First-principles data

## RbSb [P212121], Sn_Sb (7-fold site), substituted fraction x = 1/16
SCAN0 results
calculated max. energy gap near E_F: 1.435 eV
calculated energy gap between occupied and unoccupied states: 1.435 eV
net spin magnetisation per cell: 1 Bohr magnetons
largest atomic spin magnetic moment: 0.246 Bohr magnetons
experiment: undoped RbSb (P212121): band gap = 0.88 eV

## MgCd5SeTe5 [Pm], As substituting for Te (site 1 of 5), 1 in 10
PBEsol results
calculated max. energy gap near E_F: 0.631 eV
calculated energy gap between occupied and unoccupied states: 0.000 eV

## In6N4PAs [P3m1]
PBE0 results
remark: doubtful
calculated max. energy gap near E_F: 0.206 eV
calculated energy gap between occupied and unoccupied states: 0.206 eV

## delafossite CuGaO2 [R-3m], Hg_Ga, x_Hg = 14.3%
r2SCAN results
calculated max. energy gap near E_F: 0.922 eV
calculated energy gap between occupied and unoccupied states: 0.000 eV
experiment: undoped CuGaO2 (R-3m): band gap = 2.55 eV (powder, optical absorption)

## LiF [I4/mmm], neutral V_F, biaxially strained by -1.6% in the (001) plane, cell of 32 atoms
PBEsol results
calculated max. energy gap near E_F: 5.923 eV
calculated energy gap between occupied and unoccupied states: 1.632 eV
experiment: undoped LiF (Fm-3m): band gap = 13.6 eV (direct)

## Cd2HgZnS4 [I-4]
MGGAC results
calculated max. energy gap near E_F: 1.823 eV
calculated energy gap between occupied and unoccupied states: 1.823 eV

## half-Heusler HfRhAs [F-43m], neutral Rh_i, supercell size: 24 atoms
HSE06 results
remark: doubtful: the moment doesn't fit the electron count, so bands are partly filled on this k-mesh
calculated max. energy gap near E_F: 0.528 eV
calculated energy gap between occupied and unoccupied states: 0.000 eV
net spin magnetisation per cell: 1.25 Bohr magnetons
largest atomic spin magnetic moment: 0.689 Bohr magnetons

## ilmenite-type MgSiO3, Pd_Si, substituted fraction x = 1/14
HISS results
calculated max. energy gap near E_F: 5.498 eV
calculated energy gap between occupied and unoccupied states: 5.498 eV
experiment: undoped MgSiO3 (enstatite, Pbca): band gap = 8.8 eV (300 K, normal-incidence specular reflectance)

## BaAg2SnSe3Te [P1], Al_Sn, substituted fraction x = 1/4
r²SCAN+rVV10 results
calculated max. energy gap near E_F: 0.463 eV
calculated energy gap between occupied and unoccupied states: 0.000 eV

## Ba2ZrSnO6 [Fm-3m]
M06-HF results
calculated max. energy gap near E_F: 13.07 eV
calculated energy gap between occupied and unoccupied states: 13.07 eV
experiment: BaZr0.5Sn0.5O3 (alloy, Pm-3m): band gap = 4.2 eV (UV-vis diffuse reflectance at room temperature)

## ordered Sc0.125In0.75Ga0.125N [C2/m], neutral V_N (site 4 of 4), supercell size: 32 atoms
HSE06 results
remark: doubtful
calculated max. energy gap near E_F: 0.452 eV

## Mg2C3 [C2/m], Al_Mg, substituted fraction x = 1/24
HSE06 results
calculated max. energy gap near E_F: 1.855 eV
calculated energy gap between occupied and unoccupied states: 0.000 eV

## CaF2 [Fm-3m], Te substituting for Ca, 1 in 8
PBE0-1/3 results
remark: doubtful
calculated max. energy gap near E_F: 4.122 eV
experiment: undoped CaF2 (Fm-3m): band gap = 12.0 eV (approximate value)

## Cs2TeO2F4 [C2/m], neutral F vacancy, 36-atom cell
B3LYP results
calculated max. energy gap near E_F: 2.675 eV
calculated energy gap between occupied and unoccupied states: 2.675 eV
net spin magnetisation per cell: 1 Bohr magnetons
largest atomic spin magnetic moment: 0.312 Bohr magnetons

## ilmenite-type LiNbO3, Sb_Nb, substituted fraction x = 1/8
evGW0@r²SCAN results
calculated max. energy gap near E_F: 5.840 eV
calculated energy gap between occupied and unoccupied states: 5.840 eV
experiment: undoped LiNbO3 (R3c): optical gap = 3.91 eV (UV absorption edge at an absorption coefficient of 20 cm-1)

## In2GaAs3 [R3], Al_Ga (site 1 of 2), substituted fraction x = 1/4
HSE06 results
calculated max. energy gap near E_F: 0.645 eV
calculated energy gap between occupied and unoccupied states: 0.645 eV

## InAl2P3 [Cc], As substituting for P (site 3 of 3), 1 in 24
EV93 results
calculated max. energy gap near E_F: 2.132 eV
calculated energy gap between occupied and unoccupied states: 2.132 eV

## In4Al3N7 [I-4m2], Ti_In (site 1 of 2), x_Ti = 12.5%
PBEsol results
calculated max. energy gap near E_F: 1.053 eV
calculated energy gap between occupied and unoccupied states: 0.000 eV

## ilmenite ZnSnO3, Te_Sn, substituted fraction x = 1/8
r²SCAN+rVV10 results
calculated max. energy gap near E_F: 1.341 eV
calculated energy gap between occupied and unoccupied states: 1.341 eV
experiment: undoped ZnSnO3 (R-3): optical gap = 3.7 eV (at an unstated temperature, by optical absorption)

## WAlO4 [C2/m], Br_O (site 2 of 3), substituted fraction x = 1/24
LDA results
calculated max. energy gap near E_F: 0.700 eV
calculated energy gap between occupied and unoccupied states: 0.000 eV

## ScGa4AlN6 [P3m1], neutral V_N (site 4 of 6), supercell size: 36 atoms
DD-RSH-CAM results
remark: doubtful
calculated max. energy gap near E_F: 1.584 eV

## Y2CS [R-3m], neutral Y vacancy, 28-atom cell
HSE06 results
calculated max. energy gap near E_F: 0.781 eV
calculated energy gap between occupied and unoccupied states: 0.000 eV

## MgCd6Te7 [Imm2], neutral Li interstitial, 28-atom cell
HSE06 results
calculated max. energy gap near E_F: 1.539 eV
calculated energy gap between occupied and unoccupied states: 0.000 eV

## CsCaI3 [Cmcm], Te substituting for I (5-fold site), 1 in 18
HSE06 results
calculated max. energy gap near E_F: 2.548 eV
calculated energy gap between occupied and unoccupied states: 1.654 eV
net spin magnetisation per cell: 1 Bohr magnetons
largest atomic spin magnetic moment: 0.660 Bohr magnetons